With LDA, we obtain for tetragonal PF4I [No. 129] a theoretical band gap of 1.99 eV. With LDA, we obtain for Pb2LaNbO6 [Pmm2] a theoretical band gap of 1.68 eV. Calculations on monoclinic ordered CuInS1.5Se0.5 [No. 5] (uniaxially strained by +1% along [010], zero transverse strain) with PBE (remark: doubtful: so small a gap may close between the k-points) yield a theoretical band gap of 0.03 eV. Experiment gives CuInS1.5Se0.5 (alloy, I-42d) a band gap of 1.33 eV (film, 295 K, optical transmission). Calculations on orthorhombic ordered CsPbCl1.5Br1.5 [No. 47] with HSE06@PBE yield a theoretical band gap of 2.08 eV. Experimentally, CsPbCl1.5Br1.5 (alloy, Pnma) has a band gap of 2.6 eV (diffuse reflectance). With rev-vdW-DF2, we obtain for rhombohedral lanthanum gallium oxide (biaxially strained by +0.75% in the (0001) plane) a theoretical band gap of 3.47 eV. Experimentally, unstrained LaGaO3 (orthorhombic perovskite, Pnma) has a band gap of 4.4 eV. With HSE06, we obtain for AgGaSeTe [Cm] a theoretical band gap of 0.00 eV. With PBEsol, we obtain for Sn5Ge11 [Pm] (+1.6% biaxial strain in the (001) plane) a theoretical band gap of 0.00 eV. With HSE06@PBE, we obtain for MgSnZn2O4 [C2/m] (at 8 GPa) a theoretical band gap of 1.11 eV. Calculations on ScGaAl2N4 [Cm] (at 10 GPa) with HSEsol yield a theoretical band gap of 4.49 eV. Calculations on HfSnO4 [Cmmm] (+2% biaxial strain in the (001) plane) with PBE yield a theoretical band gap of 1.99 eV. Calculations on rhombohedral Ge5Si9 [No. 160] (+0.75% uniaxial strain parallel to [0001]) with LDA yield a theoretical band gap of 0.37 eV. With PBE0@PBE, we obtain for tetragonal MgGa2GeN4 [No. 82] (under biaxial strain of +3% in the (110) plane, other dimensions fixed) a theoretical band gap of 3.28 eV. Calculations on an isolated sheet of diantimony trisulfide (strained +2.25% along both in-plane axes) with HSE06@PBE yield a theoretical band gap of 1.71 eV. Calculations on rhombohedral ordered Na0.5Li0.5NbO3 [No. 146] (at a pressure of 4 GPa) with PBEsol yield a theoretical band gap of 3.17 eV. With PBE+D3(BJ), we obtain for trigonal MoVS3Se [No. 156] (biaxially strained by -3.6% in the (0001) plane) a theoretical band gap of 0.00 eV. With LDA, we obtain for HgMg2SeTe2 [P3m1] a theoretical band gap of 0.28 eV. Calculations on orthorhombic HLuO2 [No. 31] with PBE0@PBE yield a theoretical band gap of 7.16 eV. With RPBE, we obtain for monoclinic ordered Sn0.25Si0.75O2 [No. 5] a theoretical band gap of 3.70 eV. Calculations on cubic aluminum monophosphide with GW (G0W0 from PBE) yield a theoretical band gap of 2.40 eV. When AlP (F-43m) is measured, the band gap is 2.45 eV (300 K, indirect absorption edge). With LDA, we obtain for orthorhombic ordered CdS0.5Te0.25Se0.25 [No. 38] (remark: doubtful: the gap is so narrow that the bands may be crossed or inverted) a theoretical band gap of 0.12 eV. Calculations on rhombohedral ordered LiTa0.5Nb0.5S3 [No. 146] (biaxially strained by +1% in the (0001) plane) with PBE yield a theoretical band gap of 0.89 eV. With GLLB-SC, we obtain for Sn3SiGe5C9 [P31m] (+1% biaxial strain in the (0001) plane) a theoretical band gap of 2.26 eV. With PBE0@PBE, we obtain for an isolated sheet of AuAlSe2 (strained +3% along both in-plane axes) a theoretical band gap of 2.09 eV. Calculations on In2BSbAs2 [Imm2] (-2.25% biaxial strain in the (001) plane) with HSE06@PBE yield a theoretical band gap of 0.74 eV. Calculations on sulvanite-type copper tantalum sulfide with PBEsol yield a theoretical band gap of 1.88 eV. When Cu3TaS4 (P-43m) is measured, the band gap is 2.75 eV (powder, optical measurement). Calculations on tetragonal ordered In0.5Al0.5P [No. 115] (uniaxially strained by +2% along [001], zero transverse strain) with GW (G0W0 from PBEsol) yield a theoretical band gap of 2.13 eV. Measurements on In0.5Al0.5P (alloy, F-43m) find a smallest direct gap of 2.69 eV (film, 5 K). Calculations on GaAlNAs [P-6m2] with revTPSS yield a theoretical band gap of 0.00 eV. Calculations on rhombohedral LiSbTe2 [No. 166] with HSE06@PBE yield a theoretical band gap of 1.06 eV. Calculations on cubic ordered LiBr0.75Cl0.25 [No. 221] with PBE yield a theoretical band gap of 5.18 eV. Calculations on ilmenite-type ZnSiO3 [R-3] with r2SCAN yield a theoretical band gap of 4.72 eV. Calculations on orthorhombic SnZnO2 [No. 36] with HSE06 yield a theoretical band gap of 1.59 eV. Calculations on HfZrSe4 [P21/m] (-3% uniaxial strain along [100]) with optB88-vdW yield a theoretical band gap of 0.65 eV.